Sc2PAs (space group R-3m), neutral Li interstitial, 28-atom cell, from the pure elements by DFT-r2SCAN => energy of formation 0.61 eV
Lu2Si2O7 (space group P21/m) by DFT-r2SCAN => computed widest band gap in the vicinity of the Fermi level 5.703 eV, computed electronic gap between occupied and empty levels 5.703 eV; vs lab value: Lu2Si2O7 (C2/m): optical gap = 7.15 eV (10 K, exciton peak in synchrotron VUV luminescence excitation)
BaSrSi (space group Pnma), (100) surface, 4.2 Å film by DFT-r2SCAN => E_vac − E_VBM 2.25 eV
Ag2MnCl5 (space group P1), neutral Mn-on-Ag antisite (4-fold site), 32-atom cell by HSE03 => computed electronic gap between occupied and empty levels 0.979 eV, total spin moment ms of the cell 22 μB, maximum local spin moment 4.524 μB